- rhombohedral In2NS [R-3m]: PET-OMat-S (machine-learned potential) cell volume per atom 17.5 Å^3/atom
- hexagonal Mo3W4N7 [P-6m2], P-6m2 configuration, 14% heteroatomic pairs: revPBE electronic density of states near the Fermi level (within about 0.4 eV) 0.535 states/eV per atom
- tetragonal Cu2YLaSb4 [P4mm], under uniaxial strain of -1.2% in the [100] direction: r2SCAN+rVV10 electronic density of states near the Fermi level (within about 0.2 eV) 0.258 states/eV per atom
- cubic FeCo [Pm-3m]: LAK cell volume per atom 12.1 Å^3/atom; vs expt.: volume 11.66 Å³/atom (diffraction)
- Pb5Ge2Si5 [P3m1], at 8 GPa: LDA dilatation ΔV/V -11.25 %
- tetragonal AlScLa2O6 [P4/mmm]: GGA-PBEsol electron effective mass m* 0.56 m0
- orthorhombic HfSnO4 [Cmmm]: GGA-PBE calculated smallest valence-to-conduction band gap at the same k-point 2.424 eV
- trigonal ZrHfN2 [P3m1]: PET-MAD-S 1.6 (machine-learned potential) E_f -1.95 eV per atom
- tetragonal HgMg2SeTe2 [I-4m2]: WC electron effective mass m* 0.09 m0
- monoclinic SnSi3 [P2_1/m]: r²SCAN (remark: without LO-TO splitting) highest Γ-point phonon frequency 475 cm-1
- face-centered cubic iridium: LDA cell volume per atom 14.0 Å^3/atom; vs expt.: volume 14.15 Å³/atom (diffraction)
- monoclinic ZrO2 [P21/c]: PET-OMAD-S (machine-learned potential) cell volume per atom 11.6 Å^3/atom; vs expt.: volume 11.74 Å³/atom (diffraction)